Computed values

formula	space group	system	functional	volume [Å³/atom]	measured
SiGe	P-6m2	-	Tersoff (force field)	21.3	-
full-Heusler LuPd2Sn	-	-	DFT-PBEsol	18.2	volume = 18.34 Å³/atom (diffraction)
cristobalite-type BPO4	-	+1% biaxial strain in the (110) plane	PBEsol+D3	10.1	unstrained BPO4 (I-4): volume = 10.38 Å³/atom (diffraction)
Ru2AlSi	P4/mmm	2 + 2 superlattice	DFT-r2SCAN	12.8	-
LaScP2	P4/mmm	-	DFT-r2SCAN	23.8	-
Li2PtGa	F-43m	-	optB88-vdW	14.2	volume = 13.97 Å³/atom (diffraction)
α-Sn	Fd-3m	at 6 GPa	PET-OMAD-S (machine-learned potential)	31.1	Sn (Fd-3m) at ambient pressure: volume = 34.19 Å³/atom (diffraction)
CdZn3Se4	Cm	-	WC	24.3	-
Ni2Si	I4/mmm	-	DFT-r2SCAN	12.1	Ni2Si (P63/mmc): volume = 10.51 Å³/atom (diffraction)
α-LiGaO2	-	-	DFT-PBEsol	8.8	LiGaO2 (Pna21): volume = 10.75 Å³/atom (diffraction)
YGaN2	I-42d	-	DFT-PBEsol	13.0	-
Mo3Cu	Pm-3m	-	PET-OMat-S (machine-learned potential)	14.8	-
CaPd2Si2	I4/mmm	-	DFT-PBEsol	17.1	-
B4SbP3	P-43m	-	PET-OMAD-S (machine-learned potential)	12.9	-
delafossite CuGaO2	R-3m	+3.6% uniaxial strain along [0001]	DFT (LDA)	10.9	unstrained CuGaO2 (R-3m): volume = 11.32 Å³/atom (diffraction)
wurtzite InP	-	-	DFT-PBEsol	25.4	InP (F-43m): volume = 25.27 Å³/atom (diffraction)
B2 MgAg	Pm-3m	-	DFT-PBE	18.5	volume = 18.16 Å³/atom (diffraction)
SnGe	F-43m	-0.8% biaxial strain in the (001) plane	r2SCAN+D3(BJ)	28.0	-
HgZnTe2	P3m1	-	Stillinger-Weber (force field)	30.9	-
ZnAlInSe4	I-4	-	rev-vdW-DF2	25.8	-
rock-salt LaSb	Fm-3m	-	DFT-r2SCAN	35.3	volume = 34.17 Å³/atom (diffraction)
Au2S	Pn-3m	-	PET-MAD-S 1.6 (machine-learned potential)	24.8	volume = 21.09 Å³/atom (diffraction)
D019 ZrNi3	P6_3/mmc	-	PW91	13.2	volume = 13.13 Å³/atom (diffraction)
fcc Ca	-	-	PET-OMat-S (machine-learned potential)	42.1	volume = 43.93 Å³/atom (298 K, diffraction)